Simulation summary

With r2SCAN+rVV10, we obtain for BaBe(OH)₄ (I4₁/a) a cell volume per atom of 10 Å^3/atom.
Calculations on NbFe₂P₂ (Pnma) with r2SCAN meta-GGA yield a modulus of rigidity (G) of 115 GPa and a Young's modulus of 294 GPa.
With an optimally tuned hybrid (PBE-based), we obtain for Tl₄GeTe₃ (Cc) a tuned short-range exact-exchange mixing parameter of 20.5 % and a ⟨r²⟩ − ⟨r⟩² of the Wannier function used for tuning of 8.18 Å².
Calculations on InTe (Fm-3m) with r2SCAN+rVV10 yield a cell volume per atom of 30 Å^3/atom. Measurements on it find a volume of 29.22 Å³/atom (diffraction).
With HSE06 hybrid DFT, we obtain for K₂CoH₇ (P4̄2m) a calculated direct band gap of 3.39 eV.
With r2SCAN+rVV10, we obtain for InCrSe₃ (R3m) a formation energy per atom of -0.7 eV/atom.
With GGA-PBE, we obtain for Gd₅Pd₂Bi (I4/mcm) a density of 9.16 g/cm3, a formation energy ΔE_cp relative to the most competing phases of 9 meV/atom, an atomization energy per atom of 4.23 eV/atom and a D(E_F) of 1.22 per eV per atom.
Calculations on CaPbEu2Se4 (Pmmm) with r2SCAN meta-GGA yield a magnetization M of 0.0 μB per atom.
Calculations on SrUO4 (R-3m) with GGA-PBE yield a density of 7.71 g/cm3 and an atomization energy per atom of 6.58 eV/atom.
Calculations on lithium cobalt oxide (Pna2₁) with HSE06 hybrid DFT yield a calculated direct band gap of 2.93 eV.
With GGA-PBE, we obtain for SrRu₆AlAs₃ (P6̄m2) a formation energy per atom of -0.3 eV/atom.
Calculations on NaTlI4 (F222) with GGA-PBE yield a cell volume per atom of 97 Å^3/atom.
With PBEsol+U+V (U and V by linear response), we obtain for rhombohedral FeF3 (R-3c) (element: Fe) a highest PBEsol+U+V on-site magnetic moment of 3.98 μB.
Calculations on manganese(III) fluoride (C2/m) with r2SCANh yield a magnetization M of 0.0 μB per atom.
Calculations on KSrGdWO₆ (F4̄3m) with r2SCAN meta-GGA yield a formation energy per atom of -2.9 eV/atom.
Calculations on ReNF (Pnma) with r2SCAN meta-GGA yield a bulk modulus of 136 GPa.
With GGA-PBE, we obtain for ordered Sc₂Ga₀.₅Al₀.₅ (P6̄m2) a magnetization M of 0.1 μB per atom.
Calculations on Th₃O₅F₂ (R3̄m) with r2SCAN meta-GGA yield a density of 9.64 g/cm3, a formation energy ΔE_cp relative to the most competing phases of 23 meV/atom and an atomization energy per atom of 7.61 eV/atom.
Calculations on CaLaRu₂Rh₂ (Imm2) with r2SCAN meta-GGA yield a formation energy per atom of -0.3 eV/atom.
With GGA-PBE, we obtain for Cs₂Hf₂O₅ (Fddd) a cell volume per atom of 22 Å^3/atom.
Calculations on Lu₂CoGaO₆ (P31m) with r2SCAN+U yield a density of 8.12 g/cm3, a formation energy ΔE_cp relative to the most competing phases of 44 meV/atom and a D(E_F) of 0.01 per eV per atom.
With r2SCAN+rVV10, we obtain for BaNi₂Ge₂ (I4/mmm) a density of 6.66 g/cm3, a formation energy ΔE_cp relative to the most competing phases of 30 meV/atom, an atomization energy per atom of 4.53 eV/atom and a D(E_F) of 0.53 per eV per atom.
Calculations on lead bromochloride (Pnma) with G0W0 with spin-orbit coupling yield a calculated bandgap of 4.4 eV.
Calculations on AlThTaO6 (Cm) with r2SCAN meta-GGA yield a density of 7.62 g/cm3, a formation energy ΔE_cp relative to the most competing phases of 53 meV/atom and an atomization energy per atom of 7.32 eV/atom.